crystal & space group & functional & remark & result & measured \\
\hline
ZnBe2MoN4 & I-4 & r2SCAN & - & net spin moment 0.0 μB per atom & - \\
CLYC (CLYC) & - & PBE0 & - & calculated electronic band gap 7.2 eV & band gap = 7.5 eV (estimate from optical spectroscopy) \\
trigonal MnThI6 & P-31c & r²SCAN+U+rVV10 & - & density ρ 5.28 g/cc; signed distance to the hull of all other phases (positive above) 18 meV/atom & - \\
rhombohedral thallium iodide & R-3 & r²SCAN+rVV10 & - & formation enthalpy -0.6 eV atom⁻¹ & TlI (Cmcm): formation enthalpy = -123.8 kJ/mol, or -0.6416 eV/atom (298 K) \\
triclinic LiVSb2O7 & P-1 & r²SCAN+U & - & formation enthalpy -2.0 eV atom⁻¹ & - \\
tetragonal LaGa2Al2 & I4/mmm & r2SCAN & - & net spin moment 0.0 μB per atom & - \\
monoclinic (CO2)(C3N3Cl3) & C2/m & r²SCAN+D4 & - & formation enthalpy -0.3 eV atom⁻¹ & - \\
CaCo4O5 & Pbcn & r²SCAN+U & - & cell volume per atom 13 Å³/atom & - \\
monoclinic Tm(OH)2Cl & P2_1/m & optB86b-vdW & 4f moments left out & net spin moment 0.0 μB per atom & - \\
tetragonal Sr2CrMoO6 & I4/m & r²SCAN+U & - & net spin moment 0.0 μB per atom & - \\
tetragonal Ce2Be10C7 & I4/mmm & PBE & - & formation enthalpy -0.2 eV atom⁻¹ & - \\
(102)-oriented tetragonal Mn2Co2N surface & P4/mmm & r2SCAN & - & surface energy 1.7 J m⁻² & - \\